First-principles data

Compound	Space group	System	Method	Remark	Maximum zone-center phonon frequency (no LO-TO splitting) [cm^-1]	lab value
Ca₂OS	R3̄m, #166	-	MACE-MPA-0 (machine-learned potential)	without LO-TO splitting	322	-
LuGaAl₂Se₆	R3m, #160	-	MACE-MPA-0+D3(BJ) (machine-learned potential)	without LO-TO splitting	435	-
cupric sulfide	P6₃mc, #186	-	DFT-PBEsol	without LO-TO splitting	333	CuS (hexagonal covellite, P63/mmc): highest zone-centre phonon 471 cm⁻¹ (film, Raman spectroscopy)
CaIr₂As₂	I4/mmm, #139	same cell size and shape as SrIr₂As₂	PET-MAD-S 1.6 (machine-learned potential)	without LO-TO splitting	249	-
InAlAsSb	P222₁, #17	-	PET-MAD-S 1.6 (machine-learned potential)	without LO-TO splitting	330	-
GeP2	Pa-3	at 8 GPa	MACE-MPA-0 (machine-learned potential)	without LO-TO splitting	495	-
MgBeHg₂S₄	I4̄2m, #121	-	DFT-r2SCAN	without LO-TO splitting	478	-
In₄AsPBi₂	I4̄, #82	+1.5% (001) biaxial strain	DFT-r2SCAN	without LO-TO splitting	286	-
ordered Ge₀.₆₂₅Si₀.₃₇₅	Pm, #6	+1.2% (001) biaxial strain	DFT-PBEsol	without LO-TO splitting	394	-
Nb6WAl	Pm-3	-	PET-MAD-S 1.6 (machine-learned potential)	without LO-TO splitting	270	-
RuPtAl2	P4/mmm	-	DFT-PBEsol	without LO-TO splitting	337	-
Ni₂PtCo	P4/mmm, #123	-	DFT-HSE06	doubtful: the cell isn't fully relaxed; without LO-TO splitting	248	-
Au₂Tl₂I₃Br₅	P1, #1	+3% (001) biaxial strain	rVV10	without LO-TO splitting	216	-
vanadium monoboride	Pnma, #62	-	DFT-HSE06	without LO-TO splitting	802	-
tetragonal perovskite strontium hafnate	-	+1.5% (100) biaxial strain	DFT-r2SCAN	without LO-TO splitting	806	-
MgIn2GeN4	I-42m	-	PET-MAD-S 1.6+D3(BJ) (machine-learned potential)	without LO-TO splitting	694	-